At the PET-OMat-S (machine-learned potential) level, MgZnSn₄O₁₀ [Amm2] shows an average volume per atom of 13.6 Å^3/atom.

At the MACE-MPA-0 (machine-learned potential) level, LaMnAl₂ [P4/mmm] shows an average volume per atom of 19.2 Å^3/atom.

According to PBEsol, PdAuSn₆Bi₂ [P2] ((100) in-plane biaxial strain of +1.2%) has an average volume per atom of 25.5 Å^3/atom.

Experimentally, Fe (Fm-3m) has a volume of 11.58 Å³/atom (diffraction). According to MACE-MPA-0 (machine-learned potential), iron [Fm3̄m] has an average volume per atom of 10.3 Å^3/atom.

According to CHGNet 0.3.0 (machine-learned potential), Ni₄GeSi₃ [P2₁] has an average volume per atom of 12.5 Å^3/atom.

According to PET-MAD-S 1.6 (machine-learned potential), ZrNi4As2 [P42/mnm] (-2% biaxial strain in the (001) plane) has an average volume per atom of 12.9 Å^3/atom.

At the PBE+D3(BJ) level, Pt₂Re₂Se₇Te [Pm] shows an average volume per atom of 20.5 Å^3/atom.

At the PBEsol+U level, MgZnO₂ [P3m1] (P = 3 GPa) shows an average volume per atom of 11.6 Å^3/atom.